DFT results

## tetragonal germanium oxide, Pnnm starting model
DFT-PBE results
average volume per atom: 9.8 Å³ per atom
experiment: volume 9.26 Å³/atom (diffraction)

## TiMg2GeO6 in R3, +1% [0001] uniaxial strain
MACE-MPA-0+D3(BJ) (machine-learned potential) results
strain energy: 0.745 meV/atom
uniaxial stress (tension positive): 2.323 GPa

## NbTaNa2O6 in P4/mmm, +2.4% [110] uniaxial strain
DFT (LDA) results
lattice constant a: 3.937 angstrom
lattice parameter c: 7.818 angstrom
density: 5.703 g/cc
average nearest-neighbour interatomic distance: 2.115 angstrom
shortest O–X distance (X in the first shell): 1.953 angstrom
longest O bond length in the first coordination shell: 1.968 angstrom

## Ni2FeMn in Pmmm
DFT-PBEsol results
average volume per atom: 10.8 Å³ per atom

## SnZrPb2O6 in Pmm2, biaxially strained by -0.5% in the (001) plane
HSE06@PBE results
computed E_gap: 3.49 eV

## GeSiO4 in C2221
DFT-r2SCAN results
remark: without LO-TO splitting
highest phonon wavenumber at q = 0 (without LO–TO splitting): 1120 cm^-1

## CrGaS2Br2 in Pmm2
DFT-r2SCAN results
computed E_gap: 1.03 eV

## MnFe2K5O6 in I-42d
PBE+U results
lattice constant a: 8.598 angstrom
lattice parameter c: 14.38 angstrom

## CaHfO2F2 in R3m
DFT-PBEsol results
average volume per atom: 12.1 Å³ per atom

## FeLiP in P4/nmm, +1.5% [001] uniaxial strain
PET-MAD-S 1.6 (machine-learned potential) results
lowest zone-center optical phonon frequency (negative if imaginary): 246.4 cm^-1

## TaZrC2 in P4/mmm
DFT-r2SCAN results
single-crystal elastic constant C13: 123.3 GPa
single-crystal elastic constant C33: 608.2 GPa
single-crystal elastic constant C44: 189.2 GPa
polycrystalline Poisson's ratio ν (Hill average): 0.208
longitudinal wave speed c_L in a polycrystal: 7.364 km/s
v_t (polycrystal): 4.473 km/s

## SrPbTiSnO6 in Pmm2, +1.5% biaxial strain in the (001) plane
DFT (LDA) results
lattice constant a: 5.640 angstrom
length of lattice vector b: 5.650 angstrom
lattice parameter c: 3.992 angstrom
density: 7.276 g/cc
average nearest-neighbour interatomic distance: 2.056 angstrom
shortest Sr–X distance (X in the first shell): 2.657 angstrom

## hafnium titanate (HfTiO4) in P-421m, +0.5% [100] uniaxial strain
DFT-PBE results
remark: doubtful
effective mass of electrons: 3.42 m_e

## Ti2PbSrO6 in I-42m
DFT-PBEsol results
E_form: -2.79 eV/atom

## Mo5W3N8 in P-3m1, P = 3 GPa
DFT-r2SCAN results
computed E_gap: 0.00 eV

## Mo3WS8, ultrathin sheet, uniaxial Δa/a_0 = +3%, with a the shortest lattice vector
DFT-r2SCAN results
valence band maximum below the vacuum level: 5.96 eV

## pyrochlore V2Y2O7
PBE+U results
total magnetic moment per atom: 0.18 Bohr magnetons per atom

## NiFeH4 in Cmmm
HSEsol results
computed E_gap: 0.00 eV

## AlAuSe2 in Pmn21, -2.4% [100] uniaxial strain
PET-OMat-S+D3(BJ) (machine-learned potential) results
average volume per atom: 23.2 Å³ per atom

## rutile niobium(IV) oxide in P42/mnm, P = 3 GPa
DFT-r2SCAN results
electronic density of states near the Fermi level (within about 0.2 eV): 0.444 states/eV per atom

## AlGa6P3As4 in R3m, [11-20] axis strained by +3%, remaining dimensions unchanged
DFT-r2SCAN results
hole effective mass m_h* harmonically averaged over directions: 0.191 m_e

## Ni2PdPt in C2/m, +2% [100] uniaxial strain
DFT-r2SCAN results
total magnetic moment per atom: 0.57 Bohr magnetons per atom

## PdFe2Ti in P4mm
MACE-MPA-0 (machine-learned potential) results
E_form: -0.23 eV/atom

## MoCrN2 in P63/mmc
DFT-PBE results
remark: doubtful
E_form: -0.43 eV/atom

## WMoS3Te in Imm2
DFT (LDA) results
remark: doubtful: it includes the strain energy of another functional's geometry
E_form: -0.84 eV/atom

## HfAl2SnO6 in R3
HSE06@PBE results
computed E_gap: 3.69 eV

## Pt6NbSi6 in P6/mmm, P = 10 GPa
DFT-PBEsol results
electronic density of states near the Fermi level (within about 0.4 eV): 0.490 states/eV per atom

## zinc-blende gallium(III) nitride in F-43m, +1.5% [111] uniaxial strain
MACE-MPA-0 (machine-learned potential) results
average volume per atom: 11.8 Å³ per atom
experiment: unstrained GaN (P63mc): volume 11.52 Å³/atom (diffraction)

## SnGe in Imm2, biaxially strained by +1% in the (001) plane
GFN1-xTB (tight binding) results
strain energy: 1.421 meV/atom
direction-averaged in-plane stress σ_ip (positive for tension): 0.783 GPa

## TaCrC2 in P-6m2
MACE-MPA-0 (machine-learned potential) results
remark: without LO-TO splitting
highest phonon wavenumber at q = 0 (without LO–TO splitting): 677 cm^-1

## CdPbS2 in P4/mmm
PET-OMAD-S (machine-learned potential) results
average volume per atom: 22.8 Å³ per atom

## LiGeNbO5 in Pnma, [100] axis strained by -1.5%, remaining dimensions unchanged
DFT-PBE results
remark: doubtful
effective mass of electrons: 1.77 m_e